crystal, space group, system, theory, result
Mg3Ni4MnO8, I4/mmm, -, r²SCAN+U, incompressibility 187 GPa
Pr2ZrS5, Pnma, -, DFT-r2SCAN, incompressibility 82 GPa
Hg4Hf5N4, P-3m1, -, DFT-r2SCAN, formation enthalpy -1.16 eV per atom
CaMg5Ni2O8, I4/mmm, -, r²SCAN+U+rVV10, G-modulus 120 GPa; Young's modulus E 290 GPa
ilmenite-type magnesium metagermanate, -, -, HSE06+D3, magnetization M 0.00 Bohr magnetons per atom
Na2Li6Ti12B32Cl, R-3m, -, DFT-r2SCAN, formation enthalpy -0.87 eV per atom
calcium silicon nitride, I-42d, -, "an estimate of Ce³⁺'s light (PBEsol ΔSCF and a learned potential's force constants, scaled to measurement)", estimated Ce³⁺ 5d→4f emission energy 2.38 eV
CdZn2O3, Cc, -, DFT-r2SCAN, ρ 6.15 g cm⁻³; energy relative to the most stable decomposition products 47 meV atom⁻¹; cohesive energy 3.55 eV per atom
SnGe2(0001), P-3m1, -, DFT-r2SCAN, surface formation energy 0.89 J/m2
GaAl2Ge2As3, R3m, (11-20) surface, DFT-r2SCAN, ionization energy 5.19 eV
TiSi2, Cmmm, (131) surface, DFT-r2SCAN, surface formation energy 1.41 J/m2
Ti3Ge2Si(230), Pnma, slab: large, "BEEF-vdW, on RPBE's structures", E_ads(H) from BEEF-vdW -0.10 eV; E_ads(N) from BEEF-vdW -1.06 eV; BEEF-vdW adsorption energy difference (H minus N) 0.96 eV
MgPt4Sn, I4/mmm, -, DFT-PBEsol, ρ 14.54 g cm⁻³; energy relative to the most stable decomposition products 155 meV atom⁻¹; electronic density of states at the Fermi level N(EF) 0.54 per eV per atom
Ca3N2, C2/m, -, DFT-r2SCAN, average surface energy of the equilibrium crystal shape 0.81 J/m2; proportion of the equilibrium particle surface occupied by the dominant facet type 24 %; flatness of the Wulff polyhedron 1.17; elongation of the crystal's equilibrium form 1.24; Wulff crystal sphericity 0.91; formation energy at a particle size of 5 nm -0.771 eV per atom
WOs2Ir, Cmcm, -, DFT-r2SCAN, ρ 21.76 g cm⁻³; energy relative to the most stable decomposition products -21 meV atom⁻¹; cohesive energy 8.05 eV per atom; electronic density of states at the Fermi level N(EF) 0.44 per eV per atom
MgVO2, P2/m, "neutral vacancy on the Mg sublattice, Mg-rich", DFT-r2SCAN, formation energy E_f 1.60 eV